Simulation summary

We ran DD-r2SCANH on CsLiSnBr6 (P312) and found that its calculated band gap is 4.86 eV.
We ran PET-OMat-S (machine-learned potential) on CaMg2Cu3 (P4/mmm) and found that its Voigt–Reuss–Hill shear modulus is 23.39 GPa, its modulus of elasticity (Hill average) is 61.31 GPa, its elastic stiffness c11 is 65.11 GPa, its elastic stiffness c12 is 47.38 GPa, its elastic stiffness c13 is 43.79 GPa and its elastic stiffness c33 is 88.79 GPa.
We ran r2SCAN+rVV10 on ZrW2S5Se (Cm) (+1.5% biaxial strain in the (001) plane) and found that its min. optical phonon freq. at Γ (imag. as negative) is 58.22 cm^-1.
When W3Mo2Ru (P4/mmm) is calculated with optB88-vdW, the DOS near E_F (about ±0.2 eV) is 0.961 states/eV per atom.
We ran PET-OMAD-S (machine-learned potential) on GeSi5 (P2/m) (remark: without LO-TO splitting) and found that its ω_max(Γ) is 500 cm^-1.
When CrFe2Pd2 (I4/mmm) is calculated with HISS (remark: doubtful: the cell isn't fully relaxed), the total magnetic moment per atom is 2.36 μB/atom.
We ran r2SCAN on MgLaRhSi2 (I-4m2) and found that its formation energy from the elements is -0.78 eV atom⁻¹.
We ran PET-OMAD-S (machine-learned potential) on Sn7Sb (I-42m) and found that its mean atomic volume is 27.0 Å³ per atom.
When Al2ZrN2 (R-3m) (on the lattice of Sc2ZrN2) is calculated with rVV10, the DOS near E_F (about ±0.2 eV) is 0.235 states/eV per atom.
When CsInW2O8 (P-3m1) is calculated with HSE06, the calculated minimum direct band gap is 6.408 eV.
When InGeTe2 (R-3m) is calculated with PBEsol, the formation energy from the elements is -0.18 eV atom⁻¹.
When MgY2ScC (P4/mmm) is calculated with PBEsol, the DOS near E_F (about ±0.2 eV) is 0.991 states/eV per atom, the Voigt–Reuss–Hill shear modulus is 51.51 GPa, the modulus of elasticity (Hill average) is 125.9 GPa, the elastic stiffness c11 is 144.3 GPa, the elastic stiffness c12 is 36.55 GPa and the elastic stiffness c13 is 40.57 GPa.
We ran LDA on HfReSe2Te2 (P-6m2) and found that its DOS near E_F (about ±0.2 eV) is 0.585 states/eV per atom.
We ran r2SCAN on TiPdP (P-62m) (remark: doubtful) and found that its phonon-induced electrical resistivity parallel to the basal plane at room temperature is 155.8 μΩ cm, its phonon resistivity ρ_ph parallel to c at room temperature is 150.9 μΩ cm, its electron-phonon coupling parameter is 0.907 and its electron mean free path at room temperature is 1.496 nm.
When KLiSnS2 (C2/m) is calculated with HSE06, the min. optical phonon freq. at Γ (imag. as negative) is 35.06 cm^-1.
We ran v2-sregTM on Hf2C (R-3m) and found that its calculated band gap is 0.00 eV.
When Cr2GaB (P63/mmc) is calculated with PET-OMat-S (machine-learned potential), the bulk modulus K is 156 GPa.
We ran PBEsol on Sr2Au4ZnAgAl4 (C2/m) and found that its DOS near E_F (about ±0.4 eV) is 0.335 states/eV per atom, its Voigt–Reuss–Hill shear modulus is 35.58 GPa, its modulus of elasticity (Hill average) is 92.18 GPa, its highest zone-center phonon frequency of the computed cell is 302.1 cm^-1, its ΔE_mix vs. P-3m1 SrAu2AgAl2 and P-3m1 SrAu2ZnAl2 is -4.560 meV/atom and its Voigt-Reuss-Hill Poisson ratio ν_VRH is 0.295.
When BeHgS2 (Cm) (+1.5% biaxial strain in the (001) plane) is calculated with HSE06, the calculated minimum direct band gap is 2.087 eV.
When Cd4SeTe3 (Pm) (-0.5% biaxial strain in the (001) plane) is calculated with TPSSh, the calculated band gap is 1.25 eV.
When Cs2Pb2O3 (I213) is calculated with MACE-MPA-0 (machine-learned potential), the formation energy from the elements is -1.34 eV atom⁻¹.
We ran HSE06 on CaLaPd2As2 (C2/m) and found that its mean atomic volume is 21.8 Å³ per atom.
When Hg2Zn2SeS3 (C2) is calculated with MS-B86bl (remark: doubtful: it includes the strain energy of another functional's geometry), the ΔE_mix vs. I-42d HgZnS2 and I-42d HgZnSe2 is 3.281 meV/atom.
We ran PET-OMAD-S (machine-learned potential) on CaMgGe3 (Pmn21) and found that its formation energy from the elements is -0.23 eV atom⁻¹.
When rock-salt SrO (Fm-3m) (-1.6% biaxial strain in the (001) plane) is calculated with r2SCAN, the static dielectric constant is 16.6. When unstrained SrO (cubic, Fm-3m) is measured, the static permittivity is 13.3.
We ran PBEsol+SOC on L10 MgIn and found that its DOS near E_F (about ±0.2 eV) is 0.379 states/eV per atom.
When MgAg2SiS4 (Pmn21) is calculated with HLE16, the average high-frequency dielectric constant is 4.201 and the directionally averaged long-wavelength refractive index is 2.050.
We ran r2SCAN on β-HgS (F-43m) (+1% uniaxial strain along [001], other dimensions held) and found that its mean nearest-neighbor separation is 2.576 Å, its d_min(Hg–first shell) is 2.576 Å and its d_max from Hg to its first coordination shell is 2.576 Å.
When Ti3Ag5 (Amm2) is calculated with PBEsol, the DOS near E_F (about ±0.4 eV) is 0.956 states/eV per atom, the spin polarisation in the vicinity of the Fermi level is 8.61 %, the Voigt–Reuss–Hill shear modulus is 36.96 GPa, the modulus of elasticity (Hill average) is 100.8 GPa, the highest zone-center phonon frequency of the computed cell is 215.2 cm^-1 and the maximum atom-resolved spin moment is 1.047 μB.
When PtTe2 (platinum ditelluride) (P-3m1) (-0.5% uniaxial strain along [11-20]) is calculated with LDA, the mean atomic volume is 24.1 Å³ per atom. Experimentally, unstrained PtTe2 (P-3m1) has a volume of 24.43 Å³/atom (diffraction).
We ran MACE-MPA-0 (machine-learned potential) on SrZnO2 (Cmcm) (remark: without LO-TO splitting) and found that its ω_max(Γ) is 573 cm^-1.
When BaCa3H4N4 (I4mm) is calculated with r2SCAN, the average high-frequency dielectric constant is 4.389, the directionally averaged long-wavelength refractive index is 2.095 and the refractive index difference n_e − n_o is -0.088.